Computed values

At the PET-OMAD-S+D3(BJ) (machine-learned potential) level, the neutral lithium vacancy (next to 6 Cl) in ordered LiCl0.75Br0.25 (No. 221) (32-atom cell, from the pure elements) shows a defect formation energy of 3.55 eV. At the rev-vdW-DF2 level, boron-site gallium in FeNiB (No. 62) (25% Ga) shows a density of states within about 0.4 eV of the Fermi level of 0.696 states/eV per atom, a spin polarisation near the Fermi level of -43.83 %, a net spin moment of the cell of 9.31 μB and a largest spin moment on one atom of 2.329 μB. At the GGA-PBEsol level, a (0 0 1) slab of SrSnF6 (No. 225) (8.7 Å film) shows an ionization energy of 9.27 eV. At the sX-LDA level, InAl2P3 (No. 9) shows a mean electron mass of 0.32 m_e. At the r²SCAN+rVV10 level, tin-site bismuth in copper cobalt tin selenide (No. 121) (1 in 4) (remark: doubtful) shows a net spin moment of the cell of 0.111 μB and a largest spin moment on one atom of 2.277 μB. According to AM05, Ga4Al3P3As4 (No. 160) (remark: doubtful: it includes the strain energy of another functional's geometry) has an energy of formation of -0.39 eV/atom. According to HSE, Pd2Te (No. 139) (remark: doubtful: it includes the strain energy of another functional's geometry) has an energy of formation of -0.43 eV/atom. At the r²SCAN level, a (1 0 0) slab of ZrNb2N (No. 129) (6.6 Å film) shows a density of states within about 0.2 eV of the Fermi level of 0.895 states/eV per atom. At the GW (G0W0@r²SCAN) level, TlHgInCl6 (No. 149) shows a calculated widest gap near the Fermi level of 4.607 eV and a calculated gap between filled and empty levels of 4.607 eV. According to PET-MAD-S 1.6 (machine-learned potential), Fr2TaCl6 (No. 225) has an energy of formation of -1.92 eV/atom. According to HISS, the (010) surface of Mg2Cd2HgS5 (Cm) (8.2 Å film) has a calculated band gap of 3.43 eV. According to GGA-PBEsol, neutral nickel on the tantalum site (site 2 of 2) in Ta3NiS6 (No. 182) (40-atom cell) has a density of states within about 0.4 eV of the Fermi level of 0.520 states/eV per atom, a spin polarisation near the Fermi level of 0.00 %, a net spin moment of the cell of 3.23 μB and a largest spin moment on one atom of 0.728 μB. According to HSE, a (1 1 0) slab of Ti5Te4 (No. 87) (14.3 Å film) (remark: doubtful: it includes the strain energy of another functional's geometry) has a surface energy of 0.37 J/m2. According to optB88-vdW, a (1 1 0) slab of TaRh4Al5 (No. 123) (8.3 Å film) has a work function of 4.87 eV. At the r²SCAN+D4 level, a neutral Al vacancy (site 3 of 4) in GaAl2As2Sb (P1) (48-atom cell) shows a calculated widest gap near the Fermi level of 0.677 eV and a calculated gap between filled and empty levels of 0.000 eV. At the optB88-vdW level, Zr6RuIn (No. 148) (remark: doubtful: it includes the strain energy of another functional's geometry) shows an energy of formation of -0.22 eV/atom. According to HSE, a two-dimensional structure of Sr2CaI6 has an ionization energy of 7.56 eV. At the r²SCAN level, Ca2Pd3Sb2 (No. 12) shows a density of states within about 0.2 eV of the Fermi level of 0.402 states/eV per atom. According to r²SCAN+SOC, a (110) film of EuIn4 (about 9 Å thick) has a work function of 3.71 eV. According to GGA-PBEsol, a neutral Ti vacancy (site 1 of 3) in Ti3CrAl2C2 (P3m1) (32-atom cell, from the pure elements) has a defect formation energy of 4.86 eV. According to MACE-MPA-0 (machine-learned potential), bismuth-site silver in USbBi (No. 129) (1 in 8) has a substitution energy of 0.48 eV. At the TASK level, CASN (No. 4) shows a hole mass (harmonic mean over directions) of 1.700 m_e. At the HSE level, Cu substituting for Ir in RuIr3 (Pm-3m) (1 in 24) shows a density of states within about 0.4 eV of the Fermi level of 0.639 states/eV per atom. At the vdW-DF3-opt1 level, a (1 1 0) slab of VNiGa (No. 107) (3.8 Å film) shows a work function of 4.68 eV. According to vdW-DF-C09, a (1 1 0) slab of YTaN2O (No. 26) (9.0 Å film) has an ionization energy of 4.46 eV. At the WC level, Pt8AgAu (No. 10) shows an energy of formation of 0.01 eV/atom. According to r²SCAN, the (100) surface of TiNi2Cu (Pmmn) (4.2 Å film) has a work function of 4.55 eV. According to PET-OMat-S (machine-learned potential), a neutral Sn-on-Ir antisite (5-fold site) in CaIr2Sn2 (P4/nmm) (30-atom cell, from the pure elements) has a defect formation energy of 1.33 eV. According to PET-OMAD-S (machine-learned potential), In5GaN3PAs2 (No. 8) has a shear modulus (Hill average) of 31.96 GPa, a Young's modulus (Hill average) of 85.07 GPa, a highest zone-centre vibration of the computed cell of 547.7 cm⁻¹, an energy of mixing from In6N3PAs2 and Ga6N3PAs2 in the P31m structure of -38.06 meV/atom, a Poisson's ratio (Hill average) of 0.331 and a Vickers hardness (empirical estimate) of 4.826 GPa. At the GGA-PBEsol level, Heusler Co2MnGa (No. 225) shows a lattice constant a of 5.656 Å, a density of 8.905 g/cm³, a mean distance to the nearest neighbour of 2.449 Å and a shortest distance between two atoms of 2.449 Å. When Co2MnGa (Fm-3m) is measured, a = 5.767 Å. According to HSE12s, the neutral magnesium vacancy in MgCu5 (No. 191) (36-atom cell) has a density of states within about 0.4 eV of the Fermi level of 0.260 states/eV per atom. According to HISS, a (1 0 0) slab of barium trisulfide (No. 41) (13.7 Å film) has a calculated band gap of 2.70 eV. Measurements on BaS3 (P-421m) find a band gap of 2.51 eV (nanostructure, diffuse reflectance).